DFT results

With DFT-r2SCAN, we obtain for Fe (space group Im-3m) a unit cell dimension a of 2.862 Å. Experimentally, it has a = 2.87 Å (approximate).
With DFT-PBEsol, we obtain for ZrO2 in the polar orthorhombic Pca2_1 structure with Al replacing 6.25% and Ge replacing 3.12% of the cations, charge-balanced by vacancies on 1.56% of the O sites (stress-free, one quasi-random Zr29Al2GeO63 cell) (remark: not checked against measurements; the polar phase is strongly distorted) an a-axis length of 5.246 Å, a unit-cell edge b of 5.016 Å and a c lattice parameter of 5.055 Å.
With DFT (LDA), we obtain for wurtzite ZnO with Mg on 66.7% of the cation sites ((0001) film at -3% biaxial strain, one quasi-random Mg32Zn16O48 cell) (remark: not checked against measurements) an a-axis length of 3.132 Å and a c lattice parameter of 5.228 Å.
Calculations on polar orthorhombic Hf0.5Zr0.5O2 (S.G. 29, Pca21), 3.12% O site vacancies, uncompensated ((111) film at -2% biaxial strain, one quasi-random Hf16Zr16O62 cell) with r²SCAN+rVV10 (remark: not checked against measurements) yield an a-axis length of 5.200 Å, a unit-cell edge b of 5.008 Å and a c lattice parameter of 5.006 Å.
Calculations on TiN with DFT-r2SCAN yield a unit cell dimension a of 4.2322 Å. In experiments on TiN (Fm-3m), a = 4.242 Å (fcc rocksalt, ceramic, X-ray diffraction).
With r²SCAN+rVV10, we obtain for Sr and Sn co-doped wurtzite GaN (8.33% and 8.33% of cation sites, respectively) (stress-free, one quasi-random Ga40Sr4Sn4N48 cell) (remark: not checked against measurements) an a-axis length of 3.268 Å and a c lattice parameter of 5.290 Å.
Calculations on Mg and Ta co-doped wurtzite AlN (16.7% and 8.33% of cation sites, respectively) ((0001) film at -2% biaxial strain, one quasi-random Al36Mg8Ta4N48 cell) with DFT (LDA) (remark: not checked against measurements) yield an a-axis length of 3.100 Å and a c lattice parameter of 5.067 Å.
Calculations on perovskite-phase SrTiO3 with 1 indium substituted for titanium and 1 hydrogen interstitial for every 4 formula units (lowest arrangement found, stress-free, space group P1, pseudocubic axes a ≤ b ≤ c) with r²SCAN+rVV10 (remark: not checked against measurements) yield a unit-cell dimension a of 3.872 Å, a cell parameter along the b axis of 3.948 Å, a unit cell parameter c of 4.096 Å, a V/f.u. of 62.62 Å³, a mean metal–anion–metal bridging angle between octahedra of 166.0 deg and a greatest deviation of any interaxial angle from 90° of 0.3 deg.
With DFT (LDA), we obtain for Mg and Hf co-doped wurtzite AlN (4.17% and 4.17% of cation sites, respectively) (stress-free, one quasi-random Al44Mg2Hf2N48 cell) (remark: not checked against measurements) an a-axis length of 3.120 Å and a c lattice parameter of 4.958 Å.
With r²SCAN+rVV10, we obtain for layered hexagonal GaN (layers constrained to be planar) doped with 12.5% Mg on the cation sublattice and charge-compensated by 4.17% vacancies on the N sublattice (stress-free, one quasi-random Ga42Mg6N46 cell) (remark: not checked against measurements) an a-axis length of 3.354 Å and a c lattice parameter of 4.586 Å.
Calculations on wurtzite GaN with In on 50% of the cation sites (stress-free, one quasi-random Ga24In24N48 cell) with r²SCAN+rVV10 (remark: not checked against measurements) yield an a-axis length of 3.356 Å and a c lattice parameter of 5.433 Å.
With DFT-r2SCAN, we obtain for rock salt-type Al0.75Sc0.25N:La (2.08% of cations) (stress-free, one quasi-random Al35Sc12LaN48 cell) (remark: not checked against measurements) an a-axis length of 4.215 Å.